Formula  Space group  Method  Remark  Result  observed
tetragonal Ag1 As1 Ga2 Se2  I-4m2  r2SCAN+rVV10  -  calculated Eg^dir 0.37 eV  -
triclinic Ag1 Cd3 In1 S5  P1  DFT-HSE06  -  calculated Eg^dir 1.84 eV; calculated band gap in the presence of spin-orbit coupling 1.83 eV  -
trigonal calcium thioaluminate  P-3m1  DFT-HSE06  -  calculated Eg^dir 2.73 eV  CaAl2S4 (Fddd): band gap = 4.83 eV (single crystal, 13 K, optical absorption)
orthorhombic indium(II) sulfide  Pnnm  DFT-HSE06  -  calculated Eg^dir 2.65 eV; calculated band gap in the presence of spin-orbit coupling 2.53 eV; ρ 4.77 g/cm3; E_compound − E_competing phases 18 meV per atom  smallest direct gap = 2.44 eV (single crystal, 300 K, optical measurements), band gap = 2.07 eV (β, orthorhombic, indirect), density = 5.18 g/cm³
tetragonal K1 Na1 Nb1 O5 Sm1  P4/nmm  DFT-HSE06  4f levels left out  calculated Eg^dir 4.95 eV  -
orthorhombic Ca5 Sb2 Te2  Cmce  DFT-HSE06  -  calculated Eg^dir 1.26 eV; calculated band gap in the presence of spin-orbit coupling 1.07 eV  -
tetragonal Ga2 S2 Te1  I4₁md  DFT-HSE06  -  calculated Eg^dir 3.17 eV; calculated band gap in the presence of spin-orbit coupling 2.96 eV; ρ 4.17 g/cm3; E_compound − E_competing phases -22 meV per atom  -
wurtz-stannite Cu₂CdSiS₄  -  DFT-r2SCAN  -  calculated Eg^dir 1.44 eV  band gap = 2.45 eV (orthorhombic)